Calculated properties

In₅N₂PAs₂ [Imm2] | r2SCAN | volume: 21.9 Å³ per atom
NbCoNiSi₂ (niobium cobalt nickel silicide) [I4̄m2] | r2SCAN | volume: 12.7 Å³ per atom
LuTl₂InCl₆ (lutetium thallium indium chloride) [R3] | AM05 | volume: 33.4 Å³ per atom
intermetallic NbCoCuAl [F4̄3m] | PET-OMAD-S (machine-learned potential) | volume: 13.2 Å³ per atom
LiO [P42/mnm], at 10 GPa | PBEsol | volume: 8.0 Å³ per atom; vs experimental value: LiO (P63/mmc) at ambient pressure: volume 8.37 Å³/atom (diffraction)
NaAlAsH [P6₃mc], at p = 9 GPa | PBEsol | volume: 15.4 Å³ per atom
Ga₃AlN₄ (gallium aluminum nitride) [P4̄3m] | GFN1-xTB (tight binding) | volume: 12.8 Å³ per atom
MgSc2CSn [P4/mmm] | HISS | volume: 17.9 Å³ per atom
intermetallic HfTiPd₂W₂ [Imm2] | r2SCAN+rVV10 | volume: 16.9 Å³ per atom
SrMg5Te6 [C2/m] | MACE-MPA-0 (machine-learned potential) | volume: 28.6 Å³ per atom
Al₂STe₂ [Imm2] | PBEsol | volume: 28.4 Å³ per atom
intermetallic Li₃LaBi₂ [P3̄m1] | r2SCAN | volume: 24.6 Å³ per atom; vs experimental value: volume 24.06 Å³/atom (200 K, diffraction)